r2SCAN run on Li2MgSi in F-43m finished: mass per unit volume = 1.727 g/cc, average nearest-neighbor distance = 2.746 Å, lattice parameter along the a axis = 6.341 Å, Mg-site bond length averaged over the 8 nearest neighbours = 2.746 Å
GFN1-xTB (tight binding) run on trigonal In₃Al₃P₄As₂ in No. 156, (0001) in-plane biaxial strain of +3% finished: energy relative to the unstrained structure = 14.62 meV atom⁻¹, mean in-plane stress σ∥ (positive = tensile) = 3.261 GPa
LAK run on tetragonal Mo₃Cr₂ in No. 123, +2.4% [001] uniaxial strain finished: theoretical Eg = 0.0 eV
r2SCAN run on Co3PtAl4 in Pmmm, on the lattice of Ru3PtAl4 finished: net magnetization = 0.3 μB/atom
r²SCAN+D4 run on triclinic C₁₆H₈F₄I₂N₂O₂ in No. 2 finished: V/N = 13 Å³ per atom; vs measured: volume 12.67 Å³/atom (90 K, diffraction)
HSE06+D3 run on trigonal ordered InTe₀.₅Se₀.₅ in No. 156, ordered P3m1 structure with 17% unlike-atom pairs finished: theoretical Eg = 0.9 eV
r2SCAN run on Fe6GaIn in P4/mmm finished: density of electronic states g(E) within roughly 0.2 eV on either side of the Fermi level = 0.516 states/eV per atom, spin polarization near the Fermi level = -33.60 %, isotropic shear modulus μ (Hill approximation) = 49.46 GPa, VRH Young's modulus = 132.8 GPa, elastic stiffness c11 = 156.5 GPa, elastic stiffness c12 = 132.3 GPa
r²SCAN+rVV10 run on triclinic C₇H₅NO₅ in No. 2, (100) in-plane biaxial strain of +0.8% finished: theoretical Eg = 2.7 eV
HSE06 run on orthorhombic Cd₂HgSeTe₂ in No. 44, keeping the Pb₂HgSeTe₂ lattice (remark: doubtful: a control may not isolate what it is meant to, or may not be quite as described) finished: density of electronic states g(E) within roughly 0.2 eV on either side of the Fermi level = 0.306 states/eV per atom
PET-OMat-S (machine-learned potential) run on tetragonal Ti₄Mo in No. 87, +1% [100] uniaxial strain finished: energy relative to the unstrained structure = 0.436 meV atom⁻¹, uniaxial stress σ (positive in tension) = 0.845 GPa
PBEsol run on tetragonal TiVSi in No. 129 finished: formation energy from the elements = -0.7 eV atom⁻¹
PBEsol run on pyrite PdSe₂, +2% strain along [010], no Poisson relaxation finished: energy relative to the unstrained structure = 2.376 meV atom⁻¹, uniaxial stress σ (positive in tension) = 2.147 GPa
r²SCAN+rVV10 run on tetragonal Fe₇Pd in No. 139 finished: density of electronic states g(E) within roughly 0.2 eV on either side of the Fermi level = 0.412 states/eV per atom, spin polarization near the Fermi level = -38.61 %, maximum site-projected spin moment = 2.981 μ_B
HSE06 run on monoclinic SrCaV₂O₇ in No. 5, keeping the CaCdV₂O₇ lattice finished: theoretical Eg = 5.0 eV
PBEsol run on orthorhombic MgAg₂SnTe₃Se in No. 38, ordered Cm structure with 42% unlike-atom pairs finished: energy relative to the Cm ordering with 50% unlike pairs = 6.371 meV atom⁻¹
rev-vdW-DF2+U run on tetragonal LaAu₆Si₂ in No. 123 finished: density of electronic states g(E) within roughly 0.2 eV on either side of the Fermi level = 0.356 states/eV per atom